monoclinic MgPb₄Se₃Te₂ [Cm] was studied in DFT (PBE), where its computed min. direct gap equals 0.922 eV.

hexagonal WS₂ (tungsten(IV) sulfide) [P6₃/mmc] ((0001)-plane biaxial strain: +1.2%) was studied in rSCAN, where its computed min. direct gap equals 1.781 eV. When unstrained WS2 (P63/mmc) is measured, the smallest direct gap is 1.97 eV (spectroscopic ellipsometry).

trigonal Ge₂Y₂Te₅ [P-3m1] (uniaxial ε_[1-100] = -1.5%, ε⊥ = 0) was studied in PBE0@PBE, where its computed min. direct gap equals 1.859 eV.

wurtzite-derived Zn₃WN₄ was studied in DFT (PBEsol), where its computed min. direct gap equals 2.746 eV.